WCaBa<sub>2</sub>S<sub>6</sub> (I4/m) by HSE06@PBE → calculated smallest direct gap 1.404 eV
YInN2 (P4/nmm) by GLLB-SC → calculated smallest direct gap 1.876 eV
TaVO5 (I4mm), at 20 GPa by DFT (PBE) → calculated smallest direct gap 0.675 eV
vacancy-ordered double perovskite SnCs<sub>2</sub>Cl<sub>6</sub>, (001) in-plane biaxial strain of -1.5% by DFT (PBEsol) → calculated smallest direct gap 2.490 eV; vs observed: unstrained SnCs2Cl6 (Fm-3m): optical gap 4.39 eV (powder, UV-vis absorption edge)
HfTi3O8 (Cm) by GW (G0W0@PBE) → calculated smallest direct gap 4.784 eV
Zn<sub>3</sub>PbSe<sub>2</sub>Te<sub>2</sub> (Cm) by HSE06@PBE → calculated smallest direct gap 2.032 eV
body-centered tetragonal ZnO by revPBE → calculated smallest direct gap 0.940 eV; vs observed: ZnO (P63mc): band gap 3.44 eV (0 K)
Bi<sub>2</sub>InTlF<sub>8</sub> (Cm), +1% [100] uniaxial strain by HSE06@PBE → calculated smallest direct gap 4.560 eV
ZrNBr, sheet by DFT (PBE) → calculated smallest direct gap 1.807 eV
BiScO3 (R3m) by hybrid DFT (HSE06) → calculated smallest direct gap 4.540 eV
TaK<sub>3</sub>O<sub>8</sub> (I-42m), (001) in-plane biaxial strain of -0.75% by HSE06@PBE → calculated smallest direct gap 5.777 eV
ordered Mg<sub>0.5</sub>Zn<sub>0.5</sub>O (Pmc2<sub>1</sub>), uniaxial [100] strain of +3%, laterally clamped by DFT (PBEsol) → calculated smallest direct gap 1.917 eV; vs observed: Mg0.5Zn0.5O (alloy, P63mc): band gap 4.5 eV (film)
CsPbBr2Cl (P4/mmm), +2% biaxial strain in the (110) plane, other dimensions held by hybrid DFT (HSE06) → calculated smallest direct gap 2.095 eV; vs observed: unstrained CsPbBr2Cl (alloy, Pnma): band gap 2.59 eV
Bi<sub>2</sub>S<sub>3</sub> (R-3m), (0001) in-plane biaxial strain of +1.5% by GW (G0W0@PBE) → calculated smallest direct gap 0.996 eV; vs observed: Bi2S3 (Pnma): smallest direct gap 1.7 eV (electrodeposited film)
HfSnO<sub>4</sub> (I4<sub>1</sub>/a), in the SnGeO<sub>4</sub> lattice by HSE06@PBE → calculated smallest direct gap 5.460 eV
ordered K<sub>0.5</sub>Na<sub>0.5</sub>Pt<sub>2</sub>Se<sub>1.5</sub>S<sub>1.5</sub> (Cm), (001) in-plane biaxial strain of +1.6% by HSE06@PBE → calculated smallest direct gap 1.627 eV
SnAsBr (P3m1) by HSE06@PBE → calculated smallest direct gap 1.456 eV
HfSiC<sub>2</sub> (P3m1) by DFT (PBEsol) → calculated smallest direct gap 0.745 eV
ordered ZnS<sub>0.6</sub>Se<sub>0.4</sub> (Cm), +1% [001] uniaxial strain by DFT (PBE) → calculated smallest direct gap 1.494 eV
GeSSe (P3m1) by r²SCAN+D3(BJ) → calculated smallest direct gap 1.039 eV
monoclinic ZrO<sub>2</sub>, +1.2% [100] uniaxial strain by DFT (PBEsol) → calculated smallest direct gap 3.604 eV; vs observed: unstrained ZrO2 (monoclinic, P21/c): smallest direct gap 5.3 eV (electron energy loss spectroscopy)
ordered Sn<sub>0.5</sub>Ge<sub>2</sub>Si<sub>0.5</sub>N<sub>4</sub> (Pm), -2.4% [100] uniaxial strain by HSE06@PBE → calculated smallest direct gap 3.369 eV
Hg2 Mg4 S1 Se1 Te4 (C2, no. 5) by hybrid DFT (HSE06) → calculated smallest direct gap 1.734 eV
ordered ScIn<sub>0.5</sub>Al<sub>0.5</sub>O<sub>3</sub> (R3) by GW (G0W0@PBEsol) → calculated smallest direct gap 5.559 eV
ordered Ga<sub>0.2</sub>Al<sub>0.8</sub>Sb (R3m) by hybrid DFT (HSE06) → calculated smallest direct gap 1.385 eV; vs observed: Ga0.2Al0.8Sb (alloy, F-43m): band gap 1.49 eV (300 K, cast ingot, p-type 8.6e17 to 2.8e18 cm-3, optical)
HfMgSc<sub>2</sub>O<sub>6</sub> (R-3), at 3 GPa by DFT (PBE) → calculated smallest direct gap 4.642 eV
cubic RbGeI<sub>3</sub> by hybrid DFT (HSE06) → calculated smallest direct gap 0.830 eV
ordered Ge<sub>0.8</sub>Si<sub>0.2</sub> (R-3m) by hybrid DFT (HSE06) → calculated smallest direct gap 1.072 eV; vs observed: Ge0.8Si0.2 (hexagonal (lonsdaleite, 2H) random alloy, P63/mmc): band gap 0.57 eV (nanostructure, 4 K, photoluminescence)
HfZrCl8 (P-1), -1.2% biaxial strain in the (100) plane by HSE06@PBE → calculated smallest direct gap 5.216 eV
ordered Mg<sub>0.25</sub>Zn<sub>0.75</sub>O (R3m), +1% [1-100] uniaxial strain by DFT (PBEsol) → calculated smallest direct gap 0.972 eV; vs observed: Mg0.25Zn0.75O (alloy, P63mc): band gap 3.83 eV (film, optical absorption)
ordered W<sub>0.5</sub>Mo<sub>0.5</sub>SSe (Pm), (001) in-plane biaxial strain of +1% by HSE06@PBE → calculated smallest direct gap 1.506 eV; vs observed: W0.5Mo0.5SSe (alloy, P63/mmc): optical gap 1.74 eV (nanostructure, UV-Vis absorbance)
Cu<sub>7</sub>AgO<sub>4</sub> (P2/m), (010) in-plane biaxial strain of +1.5% by DFT (PBE) → calculated smallest direct gap 0.527 eV